DFT results

WC predicts that bct indium (at p = 2 GPa) has a basal-plane ρλ of 6.524 10⁻¹⁶ Ω m² and a ρλ along the c-axis of 7.410 10⁻¹⁶ Ω m².
When PtSi (Pnma) is measured, the volume is 14.79 Å³/atom (diffraction). r²SCAN gives MnP-type platinum silicide an atomic volume of 15.1 Å3/atom.
r²SCAN predicts that SnCN2 (space group R-3m) has a computed minimum direct energy gap of 1.716 eV.
GW (G0W0@PBE) gives B3 beryllium sulfide (at p = 6 GPa) a computed minimum direct energy gap of 7.284 eV.
GGA-PBEsol gives ordered CdTe0.75Se0.25 (space group Cm) a transverse sound velocity vt of the polycrystalline aggregate of 1.536 km/s and an elastic Debye temperature θD of 160.9 K.
r²SCAN predicts that HfZr2NbN4 (space group I-4m2) (remark: without LO-TO splitting) has a highest optical phonon frequency at Γ of 524 1/cm.
HSE predicts that RuSi (space group P213) (on the lattice of FeSi) (remark: doubtful: the step to a band edge, which was taken from another method's bands, may not hold here) has a computed minimum direct energy gap of 0.507 eV.
Measurements on CdS (P63mc) find an electron mobility of 300 cm²/(V s) (1.4e+17 carriers per cm³, 300 K, Hall mobility, d.c. Hall effect), an electron mobility of 265 cm²/(V s) (in the basal plane, 295 K, drift mobility, time of flight), an electron mobility of 0.034 m²/(V s) (300 K, intrinsic), a hole mobility of 50 cm²/(V s) (hexagonal, 300 K, highest reported), a hole mobility of 15 cm²/(V s) (in the basal plane, 295 K, drift mobility, time of flight) and a hole mobility of 50 cm²/(V s) (wurtzite, 300 K). PBEsol on HSE06 bands with spin–orbit coupling predicts that hexagonal cadmium sulfide has an electron mobility averaged over all directions at 300 K of 382.0 cm²/(V s), an electron mobility in the ab plane at 300 K of 389.7 cm²/(V s), an electron mobility parallel to c at 300 K of 366.5 cm²/(V s), a 300 K hole mobility μp, avg. over crystal directions of 25.04 cm²/(V s), a hole mobility within the (001) plane at 300 K of 27.63 cm²/(V s) and a hole mobility along the c axis at 300 K of 19.87 cm²/(V s).
GGA-PBEsol gives TaNb2C3 (space group P-3m1) a formation energy per atom of -0.65 eV/atom.
TPSS predicts that GaBNP (space group P3m1) (+3.6% biaxial strain in the (0001) plane, other dimensions held) (remark: doubtful: the gap is so narrow that the bands may be inverted) has a reciprocal of the direction-averaged inverse hole effective mass of 0.353 m_0.
WC predicts that HfZrCO (space group P3m1) (same cell size and shape as HfZrCN) has a mean density of states in a window of roughly ±0.2 eV centred on EF of 0.233 states/eV per atom and a Fermi velocity averaged over the Fermi surface of 4.385 10⁵ m/s.
DFT-LDA predicts that BAlN2 (space group R-3m) has an electron effective mass of 0.45 m_0.
In experiments on NaF (Fm-3m), the shear modulus is 31 GPa (rocksalt), the Young's modulus is 76 GPa, the C11 is 97 GPa (NaCl type, single crystal, 300 K), the C12 is 24.2 GPa (cubic, single crystal, 298 K), the C44 is 28 GPa (300 K) and the Poisson's ratio is 0.24. GGA-PBEsol gives rock-salt sodium fluoride (space group Fm-3m) a GH of 32.19 GPa, an E_Hill of 79.52 GPa, an elastic constant C11 of 105.8 GPa, an elastic constant C12 of 22.10 GPa, an elastic constant C44 of 26.99 GPa and a ν_VRH of 0.235.
PET-MAD-S 1.6 (machine-learned potential) predicts that Ta3VC2 (space group P3m1) has a GH of 114.9 GPa, an E_Hill of 295.7 GPa, an elastic constant C11 of 415.1 GPa, an elastic constant C12 of 114.3 GPa, an elastic constant C13 of 144.3 GPa and an elastic constant C33 of 449.4 GPa.
PET-OMAD-S (machine-learned potential) gives ullmannite-type PdSbS a bulk elastic modulus of 98 GPa.
GGA-PBEsol gives CuAu-ordered GaP0.5As0.5 (space group P-4m2) (-2% isotropic strain within the (001) plane) a strain along the (001) plane normal of 1.735 %.